Benchmark for normal spinel ZnV2O4

### Density
| source | value | notes |
|---|---|---|
| DFT (PBE) | 5.15 g/cm³ | calculated |
| r2SCAN meta-GGA | 5.26 g/cm³ | calculated |
| experiment | 5100 kg/m³, or 5.1 g/cm³ | - |
| experiment | 5.16 g/cm³ | spinel, X-ray density |

### Volume
| source | value | notes |
|---|---|---|
| r2SCAN meta-GGA | 10.42 Å³/atom | calculated |
| DFT (PBE) | 10.65 Å³/atom | calculated |
| experiment | 10.62 Å³/atom | diffraction |